Benchmark for SrMgSnSe4 (Fdd2)

### Volume
| source | value | notes |
|---|---|---|
| HSEsol | 28.13 Å³/atom | calculated |
| PBE0 | 29.23 Å³/atom | calculated |
| PBE | 29.82 Å³/atom | calculated |
| rev-vdW-DF2 | 28.8 Å³/atom | calculated |
| PBEsol | 28.07 Å³/atom | calculated |
| r2SCAN+rVV10 | 28.62 Å³/atom | calculated |
| PBE+D3 | 28.13 Å³/atom | calculated |
| r2SCANh | 29.16 Å³/atom | calculated |
| r2SCAN | 29.25 Å³/atom | calculated |
| HSE06 | 29.24 Å³/atom | calculated |
| LDA | 27.01 Å³/atom | calculated |
| BEEF-vdW | 30.53 Å³/atom | calculated |
| MS2 | 28.98 Å³/atom | calculated |
| HSE06+D3 | 27.29 Å³/atom | calculated |
| lab | 28.47 Å³/atom | 293 K, diffraction |